Computed values

According to DFT-PBEsol, CsRbGeBr3Cl [I4mm] has an E_f of -1.45 eV atom⁻¹. According to DFT-HSE06, Ag2PbSnS2Se2 [C2] has an E_f of -0.37 eV atom⁻¹. According to DFT-PBEsol, SrB2C2 [I4/mcm, tetragonal] has an E_f of -0.30 eV atom⁻¹. At the PET-MAD-S 1.6 (machine-learned potential) level, PbMgF6 [Fm-3m, cubic] shows an E_f of -2.76 eV atom⁻¹. According to rev-vdW-DF2, NbTa2ZrB4 [Pmm2, orthorhombic] (remark: doubtful: it includes the strain energy of another functional's geometry) has an E_f of -0.81 eV atom⁻¹. According to DFT-r2SCAN, PbCa2Sb2 [Immm, orthorhombic] has an E_f of -0.79 eV atom⁻¹. At the PET-OMat-S (machine-learned potential) level, Mg2Be2SeTe3 [R3m, rhombohedral] shows an E_f of -0.67 eV atom⁻¹. At the optB88-vdW level, Ta3S2 [I4/mmm, tetragonal] shows an E_f of -0.73 eV atom⁻¹. At the BLYP level, Pt2CuAl [P4mm] shows an E_f of -0.52 eV atom⁻¹. At the RPA@r²SCAN level, Ca2TeH2 [I4/mmm] shows an E_f of -1.12 eV atom⁻¹. According to DFT-r2SCAN, Cu2GeS3 [Cmc2_1, orthorhombic] has an E_f of -0.42 eV atom⁻¹. When Cu2GeS3 (Cc) is measured, the formation enthalpy is -213.7 kJ/mol (298 K, EMF with Cu4RbCl3I2 solid electrolyte). At the BEEF-vdW level, Pb4AtI7 [Cm] shows an E_f of -0.89 eV atom⁻¹.